Computed values

Measurements on unstrained Cr3Pt (Pm-3n) find a volume of 13.08 Å³/atom (diffraction).
Task: estimate the PBEsol result for A15 Cr3Pt (+1.5% biaxial strain parallel to (111)).
Answer: mean atomic volume 12.4 Å³/atom